Computed values

We ran SCAN on C40 CrSi2 (-1% (0001) biaxial strain) and found that its volume is 11 Å³ per atom. As measured, unstrained CrSi2 (P6422) has a volume of 12.02 Å³/atom (diffraction).
When CuNiGe3O8 in #8 (-1.5% (100) biaxial strain) is calculated with PET-OMat-S (machine-learned potential), the volume is 11 Å³ per atom.
When CuAu-ordered CuInS2 in #115 is calculated with r2SCAN+D3(BJ), the volume is 21 Å³ per atom. In the lab, CuInS2 (I-42d) shows a volume of 21.22 Å³/atom (diffraction).
We ran PBEsol on Y2CuZnSb2O2 in #115 and found that its volume is 18 Å³ per atom.
When D019 Ti3Ga in P63/mmc is calculated with r2SCAN, the volume is 16 Å³ per atom. In the lab, Ti3Ga (P63/mmc) shows a volume of 16.54 Å³/atom (diffraction).
We ran PBEsol on rocksalt CaSe and found that its volume is 25 Å³ per atom.
We ran TM on SrGeN2 in #122 and found that its volume is 14 Å³ per atom.
We ran HSE06+D3(BJ) on PtCl3I in C2/m (remark: doubtful) and found that its volume is 24 Å³ per atom.
When Ba2MgCdZn2Se6 in #12 (-1.6% (010) biaxial strain) is calculated with r2SCAN, the volume is 25 Å³ per atom.
When In2Al3AsSb4 in #160 is calculated with HISS, the volume is 30 Å³ per atom.
We ran r2SCAN on MoRu3RhAl3 in #38 and found that its volume is 14 Å³ per atom.
When GeSi2 in Imma (+0.5% uniaxial strain along [010]) is calculated with Tersoff (force field), the volume is 21 Å³ per atom.
When SrAlGaB2O7 in #146 (+3% (0001) biaxial strain) is calculated with optPBE-vdW, the volume is 15 Å³ per atom.
When InGaAlAs3 in P3m1 (+3% uniaxial strain along [0001]) is calculated with GFN1-xTB (tight binding), the volume is 24 Å³ per atom.
We ran r2SCAN on Ag2ZnSiO4 in #7 (uniaxial strain ε = -0.5% along [001]) and found that its volume is 13 Å³ per atom. Experiment gives unstrained Ag2ZnSiO4 (Pc) a volume of 12.98 Å³/atom (diffraction).
When Ti2NbIn in #225 is calculated with PBEsol, the volume is 17 Å³ per atom.
We ran PET-OMat-S (machine-learned potential) on BaV2P2 in #139 and found that its volume is 20 Å³ per atom.
We ran HSE06 on Li2Pb2Se3 in #12 and found that its volume is 26 Å³ per atom.
When CsInS2 in I-4m2 is calculated with LDA, the volume is 27 Å³ per atom.
When Sc2BiS4 in #12 is calculated with PBEsol, the volume is 23 Å³ per atom.
We ran PBEsol on Mg3ZnO4 in #156 (uniaxial strain ε = -2% along [0001]) and found that its volume is 12 Å³ per atom.
When α-WO3 in #130 (+2% (001) biaxial strain) is calculated with HSE06, the volume is 14 Å³ per atom. Experimentally, unstrained WO3 (P4/ncc) has a volume of 13.74 Å³/atom (diffraction).
We ran r2SCAN on Ga2AlB3N2As4 in #8 and found that its volume is 15 Å³ per atom.
We ran PBEsol on LaAu4Sb in #216 and found that its volume is 21 Å³ per atom.
When Mg3PtAu2 in P4/mmm is calculated with MACE-MPA-0 (machine-learned potential), the volume is 17 Å³ per atom.
We ran AM05 on Mo2CuAl9 in #149 and found that its volume is 15 Å³ per atom.
When NbP2 in #12 is calculated with PBEsol, the volume is 16 Å³ per atom.
When Sc4Ga3Si5 in Cm is calculated with HSE06, the volume is 17 Å³ per atom.
When Nb2TaMo3 in P4mm is calculated with TM, the volume is 17 Å³ per atom.
We ran AM05 on Pb3SnSTe3 in #160 (uniaxial strain ε = +2% along [0001]) and found that its volume is 31 Å³ per atom.
When CuAl3P2Se2 in P-4m2 is calculated with r2SCAN, the volume is 21 Å³ per atom.
We ran PBEsol on GaAl4P3As2 in #160 and found that its volume is 21 Å³ per atom.